- B4 magnesium sulfide: PBEsol (remark: without LO-TO splitting) highest optical phonon frequency at Γ 339 1/cm; vs observed: MgS (Fm-3m): highest zone-centre phonon = 240 cm⁻¹ (infrared spectroscopy)
- PdHg2 (P4/mmm): PBEsol Debye temperature from elastic wave velocities 174.2 K
- AuCu3-type YIn₃, in the unit cell of YSn₃: PET-MAD-S 1.6 (machine-learned potential) shear modulus (VRH average) 21.95 GPa, VRH Young's modulus 56.51 GPa, elastic stiffness c11 68.33 GPa, elastic stiffness c12 32.33 GPa, elastic stiffness c44 25.05 GPa, VRH Poisson's ratio 0.287
- tetragonal TiAg₃ (P4/mmm): PBEsol ρ × λ (directional average) 8.834 10⁻¹⁶ Ω m², basal-plane ρλ 7.763 10⁻¹⁶ Ω m², out-of-plane (c-axis) ρλ product 12.20 10⁻¹⁶ Ω m², VRH Poisson's ratio 0.369, polycrystalline longitudinal sound velocity 4.256 km s⁻¹, polycrystalline shear wave velocity 1.938 km s⁻¹
- anatase hafnium oxide: PET-OMAD-S (machine-learned potential) shear modulus (VRH average) 29.64 GPa, VRH Young's modulus 84.53 GPa, elastic stiffness c11 360.2 GPa, elastic stiffness c12 105.6 GPa, elastic stiffness c13 143.4 GPa, elastic stiffness c33 227.3 GPa; vs observed: HfO2 (P21/c): shear modulus = 109.2 GPa (powder, sonic resonance at room temperature); HfO2 (monoclinic, P21/c): Young's modulus = 240 GPa (298 K)
- D03 LaMg₃: LDA density of electronic states g(E) within roughly 0.2 eV on either side of the Fermi level 0.519 states/eV per atom, average electron speed at the Fermi level 5.378 10⁵ m/s
- wolframite indium tantalate, in the unit cell of YTaO₄: PBEsol calculated lowest direct bandgap 3.153 eV
- NaCl-type lithium hydride: PET-OMAD-S (machine-learned potential) (remark: without LO-TO splitting) highest optical phonon frequency at Γ 541 1/cm; vs observed: highest zone-centre phonon = 590.4 cm⁻¹ (zone-centre TO phonon)
- hexagonal ordered Zr₀.₅Ti₀.₅N (P6̄m2), in the unit cell of ZrMoN₂: r²SCAN basal-plane ρλ 15.69 10⁻¹⁶ Ω m², out-of-plane (c-axis) ρλ product 7.054 10⁻¹⁶ Ω m²
- half-Heusler lithium zinc nitride: PBEsol lowest zone-centre optic mode frequency (negative when imaginary) 343.9 1/cm, average lattice thermal conductivity at 300 K 15.57 W/(m·K), average κL at 300 K (isotopically pure) 18.60 W/(m·K)
- marcasite iron ditelluride: PET-OMAD-S (machine-learned potential) mean atomic volume 20.6 Å³/atom; vs observed: volume = 21.44 Å³/atom (diffraction)
- cubic boron phosphide, (110) biaxial strain, ε = +1.5%: PBEsol orientationally averaged effective hole mass (harmonic average) 0.282 m0, shear modulus (VRH average) 157.2 GPa, VRH Young's modulus 351.4 GPa, strain energy 6.892 meV/atom, mean in-plane normal stress in the tension-positive convention 6.278 GPa; vs observed: unstrained BP (F-43m): shear modulus = 136 GPa, Young's modulus = 362 GPa (polycrystal, nanoindentation)